Simulation summary

Cs2RhCl2Br4 in I4/mmm by SevenNet-0 (machine-learned potential) → bulk modulus 9 GPa
Hg7O3Cl2 in Pbcm, -2% biaxial strain in the (001) plane by CHGNet 0.3.0 (machine-learned potential) → energy relative to the unstrained cell 0.343 meV/atom, mean in-plane stress, positive in tension -0.174 GPa
Ga$_{4}$B$_{3}$Sb$_{7}$ in #146 by SCAN → calculated smallest direct gap 0.917 eV
Mo$_{2}$RhNi in #123 by MACE-MPA-0 (machine-learned potential) → shear modulus (Hill average) 116.0 GPa, Young's modulus (Hill average) 303.6 GPa, elastic constant C11 431.9 GPa, elastic constant C12 183.3 GPa, elastic constant C13 194.4 GPa, elastic constant C33 378.6 GPa
CI$_{2}$Se$_{4}$ in #33, at 6 GPa by rVV10 → hole mass (harmonic mean over directions) 1.439 m_e
ordered In$_{0.375}$Ga$_{0.125}$Al$_{0.5}$Sb$_{0.125}$As$_{0.875}$ in #6, ε$_{biax}$ = +1.2% in the (100) plane by DFT-r2SCAN → energy relative to the unstrained cell 2.547 meV/atom, mean in-plane stress, positive in tension 1.335 GPa
SeO2 in Pmc21, -1% biaxial strain in the (010) plane by r²SCAN+D3(BJ) (remark: doubtful) → electron effective mass 1.48 m_e
Au$_{9}$CuAg$_{2}$ in #65 by DFT-HSE06 → calculated band gap 0.00 eV
BeZn$_{2}$SeTe$_{2}$ in #156 by DFT-r2SCAN → bulk modulus 57 GPa
NiB4 in R-3m, +0.8% biaxial strain in the (0001) plane by DFT-HSE06 → density of states within about 0.2 eV of the Fermi level 0.106 states/eV per atom, energy relative to the unstrained cell 1.247 meV/atom, mean in-plane stress, positive in tension 3.466 GPa
triclinic tetrathiafulvalene (C$_{6}$H$_{4}$S$_{4}$), at 1 GPa by rVV10 → volume 13.3 Å³/atom [measured: C6H4S4 (P-1) at ambient pressure: volume = 14.46 Å³/atom (100 K, diffraction)]
LuAu3As2 in C2/m, at 7.5 GPa by DFT-PBEsol → lattice constant a 15.24 Å, lattice constant b 4.230 Å, lattice constant c 7.092 Å, density 13.88 g/cm³, mean distance to the nearest neighbour 2.566 Å, shortest distance from Lu to its first shell of neighbours 2.784 Å
RhPt$_{6}$Ag$_{3}$ in #156 by AM05 → density of states within about 0.2 eV of the Fermi level 1.170 states/eV per atom, spin polarisation near the Fermi level 0.94 %, largest spin moment on one atom 0.148 μB
FeRhO$_{4}$ in #109 by DFT-PBEsol → formation energy -1.10 eV/atom
ordered Mg$_{0.5}$Hg$_{0.5}$MnS$_{0.5}$Te$_{1.5}$ in #6 by DFT-r2SCAN (remark: not the ground state) → mean distance from the Mn site to its first shell of neighbours 2.651 Å
VCoFe in #129 by DFT (LDA) → formation energy -0.13 eV/atom